First-principles data

| compound | space group | case | method | atomic volume [A^3/atom] | expt. |
|---|---|---|---|---|---|
| IrPtCu2Al2 | Fmm2 | - | r²SCAN | 14.4 | - |
| MgLa2Co2 | Cmmm | ferromagnetic (001) planes stacked antiferromagnetically | PBEsol | 22.9 | - |
| rhombohedral beta-CuCNS | - | - | r²SCAN | 16.9 | CuCNS (Pbca): volume 16.53 Å³/atom (diffraction) |
| Pt2S3Te | P3m1 | - | r2SCAN+rVV10 | 20.3 | - |
| La2NP | P4/nmm | P = 2 GPa | vdW-DF | 24.6 | - |
| HfW2S8 | P-3m1 | - | vdW-DF2 | 28.3 | - |
| PNO2F6 | C2/m | at 1 GPa | SevenNet-0+D3(BJ) (machine-learned potential) | 11.5 | - |
| TiV2W | Immm | (100)-plane biaxial strain: -2% | r²SCAN | 14.5 | - |
| WAu8 | I4/mmm | - | PBEsol | 16.9 | - |
| Zr2Pt2Se5Te3 | P3m1 | (0001)-plane biaxial strain: +1.2% | rev-vdW-DF2 | 25.1 | - |
| ZrB12 | Fm-3m | (111)-plane biaxial strain: +1.2% | PBEsol | 7.8 | unstrained ZrB12 (Fm-3m): volume 7.82 Å³/atom (293 K, diffraction) |
| Mn2FeSn3 | Cmmm | - | PET-OMat-S (machine-learned potential) | 18.6 | - |
| KS | P63/mmc | initialized in the NiAs-type phase | PET-OMAD-S (machine-learned potential) | 26.4 | - |
| MoCr4Zn | F-43m | - | LDA | 12.0 | - |
| Ti3Co3Ge2Si | P-62m | uniaxial [11-20] strain of -2% | PET-OMat-S (machine-learned potential) | 13.4 | - |
| YGeTaO6 | P312 | - | HSE06 | 12.1 | - |
| KHfCl3 | P63/mmc | - | PET-OMat-S (machine-learned potential) | 27.2 | - |
| AlB4P3As2 | R3m | - | PET-MAD-S 1.6 (machine-learned potential) | 14.0 | - |
| Mg2AlBiO6 | R3 | -0.8% biaxial strain in the (0001) plane | PBEsol | 10.5 | - |
| tetragonal AgInSe2 | - | (110)-plane biaxial strain: +1% | LAK | 30.1 | unstrained AgInSe2 (I-42d): volume 27.00 Å³/atom (diffraction) |
| Sb2S2Se | R3m | - | PET-OMAD-S+D3(BJ) (machine-learned potential) | 23.1 | - |
| SnF2 | P4/nmm | - | PBEsol | 14.6 | SnF2 (P212121): volume 18.11 Å³/atom (diffraction) |
| Zr2InC MAX phase | - | - | PBEsol | 17.9 | - |
| InS | Pm-3m | - | r²SCAN | 20.5 | InS (Pnnm): volume 23.29 Å³/atom (diffraction) |